At the PBEsol level, Ba1 Cu3 O4 (space group Cmmm, orthorhombic) shows an a of 5.469 Å, a unit-cell edge length b of 10.94 Å and a cell length c of 3.933 Å. Measurements on it find a = 5.5, b = 10.98, c = 3.92 Å (diffraction, on the paper's own axes).
At the HSE06 level, Bi incorporated on the Te sublattice (Bi_{Te}) (site 4 of 4) in Pb4 S1 Sn1 Te4 (space group Cm, monoclinic) (1 in 12) shows a computed max. energy gap near E_F of 0.584 eV and a computed energy gap between occupied and unoccupied states of 0.000 eV.
At the OFR2 level, Cu1 Ga1 Pt2 (space group P4/mmm, tetragonal) shows a density of states within about 0.4 eV of the Fermi energy of 0.237 states/eV per atom.
At the PBEsol level, lanthanum cobaltite (space group R-3c, rhombohedral) shows a density of states within about 0.4 eV of the Fermi energy of 0.685 states/eV per atom.
According to HSE06, As incorporated on the Se sublattice (As_{Se}) in ordered SnSe0.25Te0.75 (space group P2/c, monoclinic) (1 in 4) (remark: doubtful: it includes the strain energy of another functional's geometry) has an energy of substitution of 0.57 eV.
According to N12, InGa3Se4 (space group Pmm2) has a computed max. energy gap near E_F of 0.746 eV and a computed energy gap between occupied and unoccupied states of 0.746 eV.
According to PBEsol, As incorporated on the Ru sublattice (As_{Ru}) in ruthenium(IV) oxide (space group Pa-3, cubic) (1 in 8) has an energy of substitution of 1.03 eV.
According to HSE12, a 2D sheet of Hf3 S1 Se9 Zr2 (space group Cm, monoclinic) (2 layers) has a valence band maximum below the vacuum level of 6.30 eV.
At the SOGGA level, the (001) surface of Rh2Sn (space group Pnma) (12.0 Å film) shows a density of states within about 0.2 eV of the Fermi energy of 0.947 states/eV per atom.
At the PBEsol level, Co substituting for Ni in Mg2Sc3Ni3 (space group P63/mcm) (1 in 12) shows an energy of substitution of 0.51 eV.
At the HSE06 level, the (010) face of Fe1 Pd1 Sb4 (space group P21/c, monoclinic) (9.5 Å film) shows a computed band gap of 0.00 eV.
At the PBEsol+DMFT level, a 2D sheet of C1 S2 V2 (space group P-3m1, trigonal) (1 layer) shows a maximum PM-phase persistent d-shell moment of 0.099 μ_B, a largest instantaneous d-electron local moment of 1.747 μ_B and a QP mass enhancement of 1.170.
According to PBEsol, Al5 Sr1 Zn2 (space group Immm, orthorhombic) has a frequency of the lowest Γ-point optical mode (negative values denote imaginary frequencies) of 84.77 cm⁻¹.
According to r2SCAN, silver(I) arsenate (space group P-43n, cubic) has an a of 6.144 Å. Experimentally, it has a = 6.132 Å (H2_1, 90 K, diffraction).
According to r2SCAN, a neutral Ba monovacancy (V_{Ba}) in Ba2 La1 O7 Ti2 (space group I4/mmm, tetragonal) (24-atom cell, from the pure elements) (remark: doubtful: it includes the strain energy of another functional's geometry) has a formation energy E_f of 2.05 eV.
According to r²SCAN+SOC, the (100) surface of Nb8Ir (space group I4/mmm) (14.5 Å film) has a density of states within about 0.2 eV of the Fermi energy of 0.988 states/eV per atom.